Computed values

ZnFeNiO₄ in Imma, #74, -0.5% biaxial strain in the (100) plane
functional: PBE
DOS within ~0.4 eV of E_F: 0.445 states/eV per atom
max. atomic spin moment m_s: 1.290 μ_B
ΔE vs. the undeformed cell: 0.430 meV/atom
average in-plane stress (tensile positive): -1.332 GPa

Sb2In2Se3Te3 in Pm
functional: LDA
remark: doubtful: it relaxed to a cell whose proportions differ from the given one's by over 8%
DOS within ~0.4 eV of E_F: 0.223 states/eV per atom

Cr₃SnO₈ in Pmmm, #47
functional: LDA
DOS within ~0.4 eV of E_F: 0.373 states/eV per atom
electron spin polarization in an energy window around E_F: 96.44 %
max. atomic spin moment m_s: 2.075 μ_B

WRe₃O₁₂ in Pm, #6, on the lattice of WMo3O12
functional: r2SCAN+rVV10
remark: doubtful
DOS within ~0.4 eV of E_F: 0.287 states/eV per atom

Nb2TiTaO8 in Pmmm
functional: PBEsol
DOS within ~0.4 eV of E_F: 0.492 states/eV per atom

Co₆GeSi₅ in Pmm2, #25
functional: PBE+D2
DOS within ~0.4 eV of E_F: 0.673 states/eV per atom
electron spin polarization in an energy window around E_F: -6.56 %
max. atomic spin moment m_s: 0.454 μ_B

WNb2Mo3Co7 in R3m, +1.5% biaxial strain in the (11-20) plane, other dimensions held
functional: r2SCAN
DOS within ~0.4 eV of E_F: 1.023 states/eV per atom
electron spin polarization in an energy window around E_F: -25.89 %
max. atomic spin moment m_s: 1.936 μ_B

Pt₃Bi₂Se₂ in I2₁3, #199
functional: PBE
DOS within ~0.4 eV of E_F: 0.276 states/eV per atom

Sn₄ZrSe₉Te in P3m1, #156
functional: PBE+rVV10L
DOS within ~0.4 eV of E_F: 0.172 states/eV per atom

RuCoAl₂ in P4mm, #99
functional: PBE
DOS within ~0.4 eV of E_F: 0.623 states/eV per atom

V2SSe3 in P-3m1
functional: r2SCAN
DOS within ~0.4 eV of E_F: 0.223 states/eV per atom
electron spin polarization in an energy window around E_F: -14.45 %
max. atomic spin moment m_s: 0.976 μ_B

TlTi₅S₈ in C2/m, #12, +2.4% biaxial strain in the (001) plane, other dimensions held
functional: PBEsol
DOS within ~0.4 eV of E_F: 0.624 states/eV per atom
ΔE vs. the undeformed cell: 10.03 meV/atom
average in-plane stress (tensile positive): 3.738 GPa

Fe₅B₂Si in I4/mcm, #140, +1.5% uniaxial strain along [001]
functional: AM05
DOS within ~0.4 eV of E_F: 0.886 states/eV per atom
electron spin polarization in an energy window around E_F: -42.16 %
max. atomic spin moment m_s: 2.068 μ_B

Ge3Si5C4 in Pm
functional: r2SCAN
DOS within ~0.4 eV of E_F: 0.159 states/eV per atom

nickel(II) chromite (NiCr₂O₄) in Fd3̄m, #227, +3% biaxial strain in the (001) plane
functional: PBEsol
DOS within ~0.4 eV of E_F: 0.500 states/eV per atom
electron spin polarization in an energy window around E_F: 98.09 %
max. atomic spin moment m_s: 2.658 μ_B
ΔE vs. the undeformed cell: 9.214 meV/atom
average in-plane stress (tensile positive): 5.657 GPa
lab value: unstrained NiCr2O4 (Fddd): ordered moment 1.83 μB (for Ni, 2 K, neutron powder diffraction)

ZrTi₃Nb₂N₆ in P4/mmm, #123, +4.5% uniaxial strain along [100], other dimensions held
functional: r2SCAN
DOS within ~0.4 eV of E_F: 0.468 states/eV per atom
ΔE vs. the undeformed cell: 30.77 meV/atom
stress along the uniaxial loading direction (positive for tension): 20.25 GPa

T2-V₅B₂Si, -1% uniaxial strain along [001]
functional: PBEsol
DOS within ~0.4 eV of E_F: 0.475 states/eV per atom
ΔE vs. the undeformed cell: 1.395 meV/atom
stress along the uniaxial loading direction (positive for tension): -3.943 GPa

WNbSe2Te2 in P3m1
functional: PBE
remark: doubtful
DOS within ~0.4 eV of E_F: 0.453 states/eV per atom

MoSiC2 in P63mc, P3m1 order with 50% unlike pairs
functional: PBE
DOS within ~0.4 eV of E_F: 0.510 states/eV per atom
energy difference ΔE with respect to the P3m1 arrangement having 25% dissimilar-atom pairs: 122.8 meV/atom

LiFeMnO₄ in Imma, #74
functional: WC
DOS within ~0.4 eV of E_F: 0.545 states/eV per atom
electron spin polarization in an energy window around E_F: -43.13 %
max. atomic spin moment m_s: 2.624 μ_B

Li₈WO₆ in R3̄, #148, +3% biaxial strain in the (0001) plane, other dimensions held
functional: r2SCAN
remark: doubtful
DOS within ~0.4 eV of E_F: 0.446 states/eV per atom

ZrNbCN in P4mm, #99, -1.5% uniaxial strain along [001]
functional: r2SCAN
DOS within ~0.4 eV of E_F: 0.362 states/eV per atom
ΔE vs. the undeformed cell: 4.903 meV/atom
stress along the uniaxial loading direction (positive for tension): -9.465 GPa

Se₂MoO₉ in Cmmm, #65, at 3 GPa
functional: PBEsol
remark: doubtful
DOS within ~0.4 eV of E_F: 0.237 states/eV per atom

W5Ge3 in P63/mcm, on the lattice of Ta5Ge3
functional: PBEsol
DOS within ~0.4 eV of E_F: 0.767 states/eV per atom